First-principles data

Within PBE0, triclinic Ag₂InAlSSe₃ [P1] is found to have a theoretical Eg^dir of 2.404 eV and a median optical excitation energy of 6.863 eV.
monoclinic C₆H₇NSe₃ [P2₁/m] was studied in SG4, where its theoretical Eg^dir equals 0.920 eV.
Within HSE, Ba2Sr4N3H3 [C2/m] (+1.5% biaxial strain in the (010) plane, other dimensions held) is found to have a theoretical Eg^dir of 2.605 eV, a strain energy Es of 2.463 meV/atom and a mean in-plane stress (negative in compression) of 1.231 GPa.
monoclinic C₁₀H₈I₂N₂Pt [C2/c] (pressurized to 0.5 GPa) was studied in HSE06+D3, where its theoretical Eg^dir equals 2.557 eV.
monoclinic Mg₂ZnHgSe₄ [Cm] (ε_[100] = -2%, uniaxial) was studied in GGA-PBEsol, where its theoretical Eg^dir equals 1.041 eV.
Within HSE06+D3(BJ), monoclinic C₂₉H₂₃OP [Cc] (pressurized to 1 GPa) is found to have a theoretical Eg^dir of 4.513 eV.
C10H6Te2 [P-1] (-1.2% biaxial strain in the (001) plane) was studied in HSE06+D3, where its theoretical Eg^dir equals 2.863 eV and its directionally averaged hole effective mass (harmonic mean) equals 1.848 m₀.
Within PBE0, orthorhombic In₅As₃S₃ [Pmm2] (under biaxial strain of +1.2% in the (010) plane) is found to have a theoretical Eg^dir of 1.625 eV.
stannite Ag₂ZnSiSe₄ [I-42m] (under biaxial strain of -1% in the (001) plane) was studied in HSE, where its theoretical Eg^dir equals 1.543 eV, its strain energy Es equals 1.012 meV/atom and its mean in-plane stress (negative in compression) equals -0.640 GPa.
orthorhombic POBr₃ [Pmn2₁] (at the lattice parameters of POCl₃) was studied in DD-PBE0, where its theoretical Eg^dir equals 6.077 eV.
Within HSE, monoclinic Rb₄Te₃Se [Pm] (under biaxial strain of +1.5% in the (001) plane) is found to have a theoretical Eg^dir of 1.845 eV, a directionally averaged hole effective mass (harmonic mean) of 0.707 m₀, a strain energy Es of 0.868 meV/atom and a mean in-plane stress (negative in compression) of 0.267 GPa.
Within GW (G0W0 from LDA), tetragonal YTaO₄ [P-4m2] is found to have a theoretical Eg^dir of 4.349 eV. Measurements on YTaO4 (C2/c) find a band gap of 5.0 eV (transmittance).
orthorhombic C₆H₉FO₄ [P2₁2₁2₁] (pressurized to 2 GPa) was studied in AK13, where its theoretical Eg^dir equals 4.805 eV.
MgMoN2 [P63/mmc] (+1% uniaxial strain along [11-20], other dimensions held) was studied in HSE, where its theoretical Eg^dir equals 2.377 eV, its directionally averaged hole effective mass (harmonic mean) equals 0.411 m₀, its strain energy Es equals 1.663 meV/atom and its uniaxial normal stress (compression negative) equals 5.840 GPa.
Within DD-RSH-CAM, rhombohedral Mg₂GaAl₃O₈ [R3m] (under biaxial strain of +1.2% in the (10-10) plane) is found to have a theoretical Eg^dir of 7.216 eV.
Within LAK, rhombohedral Al₇As₄Sb₃ [R3] (ε_[0001] = +0.8%, uniaxial) is found to have a theoretical Eg^dir of 2.382 eV.
triclinic BeHgZn₂Te₂Se₂ [P1] was studied in HSE, where its theoretical Eg^dir equals 1.883 eV and its directionally averaged hole effective mass (harmonic mean) equals 0.257 m₀.
Within GGA-PBEsol, monoclinic Cu₂InAlO₄ [P2/m] (under biaxial strain of -0.5% in the (100) plane) is found to have a theoretical Eg^dir of 1.185 eV.
CuOI [Pna21] was studied in rVV10 (remark: doubtful: the gap is so narrow that the bands may be crossed or inverted), where its theoretical Eg^dir equals 0.138 eV.
tetragonal Au₂CdSiS₄ [I-42m] was studied in r²SCAN, where its theoretical Eg^dir equals 0.512 eV.
monoclinic InGa₃Al₄As₈ [C2] (pressurized to 1.5 GPa) was studied in HSE, where its theoretical Eg^dir equals 1.743 eV and its directionally averaged hole effective mass (harmonic mean) equals 0.209 m₀.
Within r²SCAN, monoclinic CdHgZn₂Te₄ [Pm] (under biaxial strain of -2.4% in the (001) plane) is found to have a theoretical Eg^dir of 0.881 eV.
trigonal PtTl₂F₆ [P-3m1] (ε_[1-100] = +3%, uniaxial) was studied in HSE, where its theoretical Eg^dir equals 3.943 eV and its median optical excitation energy equals 8.563 eV.
Within HSE, orthorhombic Ga₂AlN₂P [Imm2] (under biaxial strain of +1% in the (010) plane) is found to have a theoretical Eg^dir of 1.276 eV and a median optical excitation energy of 6.927 eV.
triclinic C₈H₁₀N₂O₆ [P1] (pressurized to 3 GPa) was studied in GW (G0W0 from HSE06), where its theoretical Eg^dir equals 5.577 eV.
Within HLE17, triclinic Hf₄ZrTiS₂Se₁₀ [P1] is found to have a theoretical Eg^dir of 0.570 eV.
Within LDA (VWN), monoclinic AuS [C2/m] is found to have a theoretical Eg^dir of 1.152 eV.
Ba2AgCuTe2F2 [P-4m2] was studied in DD-RSH-CAM, where its theoretical Eg^dir equals 2.890 eV.
Within SCAN0, rhombohedral NaLi₂Rh₃O₆ [R-3] is found to have a theoretical Eg^dir of 4.755 eV.
monoclinic B₂Al₂P₃Sb [Cm] was studied in WC, where its theoretical Eg^dir equals 0.702 eV.
Within MS2, orthorhombic MgLaYO₄ [Aem2] (at the lattice parameters of MgLaScO₄) is found to have a theoretical Eg^dir of 4.238 eV.
Within HSE, tetragonal Pb₄SnS₃Se₂ [I4/mmm] (ε_[110] = -2%, uniaxial) is found to have a theoretical Eg^dir of 0.398 eV, a strain energy Es of 4.953 meV/atom and a uniaxial normal stress (compression negative) of -2.963 GPa.